[HISS+SOC] InGaTe (P3m1, #156), +1% [0001] uniaxial strain: calculated band-gap energy = 0.00 eV
[DFT (PBEsol)] Ba₂Nb₂O₇ (C2/m, #12), P = 16 GPa: cell volume per atom = 13.3 Å^3/atom
[MACE-MPA-0 (machine-learned potential)] In₂Ga₃AlP₂As₄ (P1, #1): longitudinal acoustic velocity (polycrystalline average) = 4.749 km s⁻¹, vt (polycrystal) = 2.546 km s⁻¹, ΘD (elastic) = 291.3 K
[DFT (r2SCAN)] PtGe₂ (Pnnm, #58), (001) biaxial strain, ε = +2%: cell volume per atom = 18.0 Å^3/atom [experiment: unstrained PtGe2 (Pnnm): volume 17.39 Å³/atom (diffraction)]